{"compound": "RbLiTeF6", "space_group": "P312, no. 149", "method": "DFT-r2SCAN", "min. optical phonon freq. at Γ (imag. as negative) [cm^-1]": -126.8, "mean electronic dielectric constant ε∞": 2.157, "mean long-wavelength refractive index": 1.469, "linear birefringence (e-ray index minus o-ray index)": -0.044}
{"compound": "MgZnMo2N4", "space_group": "P-3m1, no. 164", "method": "DFT-r2SCAN", "length of lattice vector a [Å]": 2.902, "c-axis length [Å]": 10.83, "theoretical density [g/cc]": 7.094, "average nearest-neighbor distance ⟨dNN⟩ [Å]": 2.137}
{"compound": "CsCuS", "space_group": "Cmcm, no. 63", "method": "DFT-PBEsol", "bulk modulus K [GPa]": 18}
{"compound": "MoIn2SbO8", "space_group": "Cmmm", "method": "SevenNet-0 (machine-learned potential)", "remark": "not the ground state", "isotropic shear modulus μ (Hill approximation) [GPa]": 65.38, "VRH Young's modulus [GPa]": 174.4, "ν_VRH": 0.334, "speed of sound (longitudinal, polycrystalline) [km/s]": 6.462, "aggregate shear-wave velocity VS [km/s]": 3.229, "Debye temperature from elastic wave velocities [K]": 462.3}
{"compound": "Co4Al5Si3", "space_group": "P-43m, no. 215", "method": "GAM", "density of states N(E) averaged over approximately EF ± 0.4 eV [states/eV per atom]": 0.643, "isotropic shear modulus μ (Hill approximation) [GPa]": 54.13, "VRH Young's modulus [GPa]": 145.3, "ω_max(Γ) of the simulation cell [cm^-1]": 410.6, "mixing energy relative to CoSi2 and CoAl2 in the Fm-3m structure [meV/atom]": 25.77, "ν_VRH": 0.342}
{"compound": "Sn4Ge2Si3C3", "space_group": "Cm", "method": "optPBE-vdW", "V/N [A^3/atom]": 20.4}
{"compound": "In4AlGaN6", "space_group": "Pm, no. 6", "system": "uniaxially strained by +2% along [100], zero transverse strain", "method": "DFT-HSE06", "remark": "without LO-TO splitting", "ω_max(Γ) [cm^-1]": 677}
{"compound": "CaLaNi", "space_group": "I4mm, no. 107", "method": "DFT-r2SCAN", "intrinsic resistivity at 300 K [micro-ohm cm]": 64.2}
{"compound": "K2NaPO4", "space_group": "I-4", "system": "on the lattice of K2NaSbO4", "method": "RS-DDH", "calculated smallest valence-to-conduction band gap at the same k-point [eV]": 7.280}
{"compound": "Ga5P3As2", "space_group": "Imm2, no. 44", "method": "DFT (LDA)", "E_form [eV per atom]": -0.35}
{"compound": "BaTlO6I", "space_group": "P312, no. 149", "method": "SevenNet-0 (machine-learned potential)", "V/N [A^3/atom]": 17.2}
{"compound": "LaAuSe2", "space_group": "Pnnm, no. 58", "method": "DFT-HSE06", "E_form [eV per atom]": -1.47}
{"compound": "Mg4ZnSe5", "space_group": "I-4m2, no. 119", "method": "WC", "V/N [A^3/atom]": 25.7}
{"compound": "MgZn2PBr3", "space_group": "Pm, no. 6", "system": "constrained to the CdZn2PBr3 lattice", "method": "DFT-PBEsol", "static relative permittivity": 8.0}
{"compound": "hexagonal MgB2", "method": "AM05", "ρλ along the c-axis [10⁻¹⁶ Ω m²]": 10.50}
{"compound": "Ge3Sc2SeTe5", "space_group": "R3m, no. 160", "method": "rVV10", "calculated Eg [eV]": 0.00}
{"compound": "Mg2Zn2SSe3", "space_group": "P3m1, no. 156", "system": "uniaxial [11-20] strain of -1%", "method": "DFT-PBEsol", "remark": "without LO-TO splitting", "ω_max(Γ) [cm^-1]": 368}
{"compound": "GaAl6N3As4", "space_group": "R3m, no. 160", "method": "r²SCAN+rVV10", "calculated Eg [eV]": 0.00}
{"compound": "BaPtInSn2", "space_group": "Imm2, no. 44", "method": "DFT-PBEsol", "min. optical phonon freq. at Γ (imag. as negative) [cm^-1]": 48.45, "dimensionless electron–phonon coupling λel-ph": 0.437, "electronic MFP λe (T = 300 K) [nm]": 7.644}
{"compound": "BaAu2GaIn", "space_group": "F222", "method": "r²SCAN+SOC", "density of states N(E) averaged over approximately EF ± 0.4 eV [states/eV per atom]": 0.517}
{"compound": "NbCo2Cu", "space_group": "P4/mmm, no. 123", "system": "constrained to the NbRh2Cu lattice", "method": "DFT-r2SCAN", "remark": "without LO-TO splitting", "ω_max(Γ) [cm^-1]": 188}
{"compound": "rock-salt InP", "space_group": "Fm-3m, no. 225", "experimental value": "bulk modulus 130 GPa (6-coordinate, high-pressure phase)", "method": "DFT (LDA)", "bulk modulus K [GPa]": 89}
{"compound": "W8Hg", "space_group": "I4/mmm", "system": "+3.6% uniaxial strain along [001]", "method": "DFT-PBEsol", "V/N [A^3/atom]": 16.3}
{"compound": "Au3Cd2", "space_group": "I4/mmm", "method": "PET-OMAD-S (machine-learned potential)", "remark": "doubtful: it relaxed to a cell whose proportions differ from the given one's by over 8%", "E_form [eV per atom]": -0.14}
{"compound": "V3Au2", "space_group": "I4/mmm", "method": "PET-OMat-S (machine-learned potential)", "isotropic shear modulus μ (Hill approximation) [GPa]": 42.15, "VRH Young's modulus [GPa]": 116.3, "single-crystal elastic constant C11 [GPa]": 225.4, "single-crystal elastic constant C12 [GPa]": 120.8, "single-crystal elastic constant C13 [GPa]": 141.5, "single-crystal elastic constant C33 [GPa]": 190.1}
{"compound": "BaPdSe2O6", "space_group": "C2/c, no. 15", "experimental value": "band gap 2.15 eV (powder, diffuse reflectance absorption edge)", "method": "AM05", "calculated Eg [eV]": 1.77}
{"compound": "Ti2CrMn2Fe", "space_group": "C2/m, no. 12", "system": "constrained to the Zr2CrMn2Fe lattice", "method": "vdW-DF-cx", "remark": "doubtful", "calculated Eg [eV]": 0.00}
{"compound": "SrGaB2O6", "space_group": "R-3, no. 148", "system": "(0001)-plane biaxial strain: +1%", "method": "DFT-HSE06", "V/N [A^3/atom]": 11.5}
{"compound": "AgAuTe2", "space_group": "C2/m", "method": "DFT-PBEsol", "bulk modulus K [GPa]": 41}
{"compound": "TiPdNiAu", "space_group": "I-4m2, no. 119", "method": "PBEsol+SOC", "density of states N(E) averaged over approximately EF ± 0.2 eV [states/eV per atom]": 0.419}
{"compound": "LaGeAl3", "space_group": "I4mm, no. 107", "method": "DFT-PBEsol", "basal-plane ρλ [10⁻¹⁶ Ω m²]": 19.02, "ρλ along the c-axis [10⁻¹⁶ Ω m²]": 12.81, "ν_VRH": 0.347, "speed of sound (longitudinal, polycrystalline) [km/s]": 4.800, "aggregate shear-wave velocity VS [km/s]": 2.324, "Debye temperature from elastic wave velocities [K]": 285.1}
{"compound": "CsYSeTe", "space_group": "R3m", "method": "DFT-PBEsol", "me* [m_0]": 0.48}